DFT results

PBEsol+D3(BJ) predicts that a two-dimensional crystal of ordered In0.5Ga0.5Se [P-3m1] (1 monolayer) (remark: doubtful) has an electron affinity χ of 4.53 eV.
r2SCAN gives a neutral Nb vacancy in HfNbCN [R3m] (28-atom cell) a N(E) within ~0.4 eV of EF of 0.243 states/eV per atom.
PBEsol predicts that MgZn2HgTe4 [I-42m] has an atomic volume of 30.7 Å³ per atom.
PBEsol predicts that PdCd3 [Pm-3m] has a N(E) within ~0.4 eV of EF of 0.321 states/eV per atom.
optB86b-vdW predicts that the (100) surface of WGeSi [I4mm] (8.2 Å film) has a N(E) within ~0.2 eV of EF of 0.560 states/eV per atom.
r2SCAN predicts that cubic barium tin oxide has a polycrystalline longitudinal sound velocity of 6.523 km s⁻¹, a speed of sound (shear waves, polycrystal) of 3.836 km s⁻¹ and a θD from the mean sound velocity of 523.9 K. In the lab, it shows a longitudinal speed of sound of 6.373 km/s (polycrystal, 95% dense, ultrasonic pulse-echo), a transverse speed of sound of 3.81 km/s (at 95% of the theoretical density, at room temperature, by ultrasonic pulse-echo, on a sintered polycrystal) and a Debye temperature of 497 K (cubic, single crystal, calorimetric).
HSE06@PBE predicts that a (1 0 0) slab of BiSbSe3 [Pnma] (17.4 Å thick film) has a calculated minimum direct band gap of 1.495 eV.
r2SCAN gives a (1 0 0) slab of ordered Ga0.2Al0.8P [Imm2] (7.8 Å thick film) a mean nearest-neighbour (NN) spacing of 2.329 Å, a film thickness measured between the outermost atomic centers of 6.191 Å and a minimum distance between any two atoms of 2.316 Å.
GFN1-xTB (tight binding) gives ordered Al0.75Ga0.25As [Pm-3m] an atomic volume of 17.2 Å³ per atom.
r2SCAN predicts that AlCu [P-1] has a N(E) within ~0.4 eV of EF of 0.205 states/eV per atom.
PBE predicts that SrMg2FeH8 [P-3m1] has a lattice parameter a of 4.493 Å, a lattice parameter c of 6.581 Å, a crystal density of 2.889 g/cm³, a mean nearest-neighbour (NN) spacing of 1.776 Å and a minimum distance between any two atoms of 1.570 Å. In the lab, SrMg2FeH8 (P-3m1) shows a = 4.517, c = 6.581 Å (powder X-ray diffraction).
r2SCAN gives a neutral Nb vacancy defect (Vac_Nb) in ZrNbN2 [P-6m2] (36-atom simulation cell) a N(E) within ~0.4 eV of EF of 0.353 states/eV per atom.
MACE-MPA-0 (machine-learned potential) predicts that L10 PdNi [P4/mmm] has a single-crystal elastic constant C44 of 113.3 GPa, a Poisson's ratio from the Hill-averaged bulk and shear moduli of 0.316, a polycrystalline longitudinal sound velocity of 5.138 km s⁻¹, a speed of sound (shear waves, polycrystal) of 2.667 km s⁻¹ and a θD from the mean sound velocity of 375.6 K.
PBEsol gives Zn substituting for In (site 3 of 3) in In3GaAs4 [R3m] (16.7% Zn) a calculated HOMO-LUMO gap of 0.000 eV.
r2SCAN gives a neutral Mg-on-Zn antisite (site 1 of 6) in MgZn3O4 [P3m1] (48-atom cell) a calculated largest Eg near the Fermi energy of 1.665 eV and a calculated HOMO-LUMO gap of 1.665 eV. Experimentally, Mg0.25Zn0.75O (alloy, wurtzite, P63mc) has a band gap of 3.8 eV (film, 300 K, optical absorption).
PBEsol predicts that a neutral Mg vacancy defect (Vac_Mg) in MgIr2O4 [Fd-3m] (28-atom simulation cell) has an average nearest-neighbor outward relaxation at the defect site of 0.195 Å and a maximum host-atom displacement of 0.200 Å.
PBEsol gives a thin film exposing the (11-20) face of SrLa (roughly 12 angstroms thick) a work function of 2.59 eV.
PBE gives a neutral O vacancy defect (Vac_O) in cubic perovskite BZO (40-atom simulation cell) (remark: doubtful: the moment doesn't fit the electron count, so bands are partly filled on this k-mesh) a calculated largest Eg near the Fermi energy of 2.205 eV and a calculated HOMO-LUMO gap of 0.000 eV. Experimentally, undoped BaZrO3 (perovskite, Pm-3m) has a band gap of 5.0 eV (powder, optical spectroscopy).
rev-vdW-DF2 predicts that a two-dimensional crystal of HfSnS3Se [Cm] (2 monolayers) (remark: doubtful) has a VBM depth below vacuum of 6.39 eV.
PBE predicts that a (1 1 0) slab of bcc elemental iron [Im-3m] (11.9 Å thick film) has a magnetic moment per atom of 2.26 μB per atom.
PET-OMat-S (machine-learned potential) gives a substitutional Hf impurity at the Sc site (Hf_Sc) in YSc2InN4 [I4/mmm] (1 of 8 replaced) a substitution energy E_sub of -0.14 eV.
PBE predicts that a (11-20) slab of ordered AlP0.5As0.5 [R-3m] (12.7 Å thick film) has a γ_surf of 0.76 J/m2.
PET-OMat-S+D3(BJ) (machine-learned potential) predicts that ordered SnSe0.5S1.5 [P-3m1] has an enthalpy of formation of -0.50 eV/atom.
PBE+D3(BJ) predicts that neutral antisite In on the S sublattice (In_S) in ordered InSe0.75S0.25 [P3m1] (32-atom supercell, referenced to the pure elements) (remark: doubtful) has a defect formation energy of 2.83 eV.